First-principles data

Formula	Space group	Case	Functional	Remark	Result	measured
w-BN	P63mc	+1% biaxial strain in the (10-10) plane	PET-OMat-S (machine-learned potential)	-	energy difference ΔE with respect to the unstrained lattice 3.539 meV/atom; ⟨σ∥⟩ (tension positive) 9.295 GPa	-
MnSe	No. 194	in the MnTe lattice	DFT-LDA	-	net magnetic moment μ 0.0 μ_B/atom	-
Zr2Ti3N5	No. 139	(001) biaxial strain, ε = +0.75%	DFT (PBEsol)	-	out-of-plane strain ε⊥ for the (001) orientation -0.335 %	-
tetrataenite (NiFe)	-	uniaxially strained by -1.5% along [001]	CHGNet 0.3.0 (machine-learned potential)	without LO-TO splitting	ω_max(Γ) 149 cm⁻¹	-
Mg2Zn3O5	No. 44	(010) biaxial strain, ε = +3%	DFT (PBEsol)	-	electron band mass 0.22 m_e	-
CoNi2Si6	No. 139	-	GFN1-xTB (tight binding)	-	V/N 14 Å³/atom	-
Hf4CN3	No. 139	-	r2SCAN meta-GGA	-	V/N 12 Å³/atom	-
beta-CrPO4	Cmcm	+1.5% biaxial strain in the (001) plane	rSCAN	not the ground state	net magnetic moment μ 0.5 μ_B/atom	-
ScGaN2	No. 166	(10-10) biaxial strain, ε = +0.5%	optB88-vdW	-	V/N 11 Å³/atom	-
PbRu2SnO6	No. 123	-	HSE06 hybrid DFT	doubtful	net magnetic moment μ 0.4 μ_B/atom	-
CrB-type HfAl	-	-	r2SCAN meta-GGA	-	V/N 19 Å³/atom	-
InGa3Te4	No. 156	-	HSE06@PBE	-	calculated VBM–CBM gap 0.9 eV	-
Ca2AlSb	No. 38	-	DFT (PBE)	-	DOS near EF (about ±0.2 eV) 0.695 states/eV per atom; average Fermi velocity 3.253 10⁵ m/s	-
HfMnP	P4/nmm	-	PET-OMat-S (machine-learned potential)	-	isotropic shear modulus μ (Hill approximation) 118.4 GPa; Young's modulus (Voigt–Reuss–Hill average) 295.2 GPa; single-crystal elastic constant C11 315.5 GPa; single-crystal elastic constant C12 172.8 GPa; single-crystal elastic constant C13 104.1 GPa; single-crystal elastic constant C33 354.9 GPa	-
GaPN2O	No. 8	(001) biaxial strain, ε = -1.5%	DFT (PBEsol)	-	a-axis lattice constant 5.263 Å; unit-cell edge length b 8.661 Å; lattice parameter c 5.066 Å; crystal density 4.164 g/cm^3; mean nearest-neighbour distance 1.649 Å; minimum first-shell distance around P 1.565 Å	-
Al3B5Sb8	No. 156	-	SevenNet-0 (machine-learned potential)	doubtful: it includes the strain energy of another functional's geometry	enthalpy of formation 0.4 eV per atom	-
GaAlPSb	No. 160	(0001) biaxial strain, ε = -1%	MACE-MPA-0 (machine-learned potential)	-	frequency of the lowest Γ-point optical mode (negative values denote imaginary frequencies) 71.35 cm⁻¹	-
VCr	No. 221	-	DFT (PBE)	-	V/N 12 Å³/atom	-
cubic K2SiF6	No. 225	uniaxially strained by -0.8% along [001]	PBE+D3	-	calculated minimum direct band gap 7.395 eV	unstrained K2SiF6 (Fm-3m): optical gap 9.6 eV (powder, 7.3 K, exciton peak in synchrotron VUV luminescence excitation spectrum)
HgS	No. 152	-	DFT (PBE)	-	V/N 21 Å³/atom	volume 23.55 Å³/atom (diffraction)
Sr2TiNbO6	I4/m	-	DFT (PBE)	-	V/N 13 Å³/atom	-
MoTe2	-	sheet, +2% uniaxial strain in its plane, at right angles to a shortest lattice vector	DFT-LDA	doubtful	DOS near EF (about ±0.2 eV) 0.256 states/eV per atom	-
cubic Cs3AlF6	Fm-3m	-0.5% uniaxial strain along [110]	DFT (PBEsol)	-	static relative permittivity 12	-
MgVO3	Pm-3m	-	r2SCAN meta-GGA	-	DOS near EF (about ±0.2 eV) 0.310 states/eV per atom	-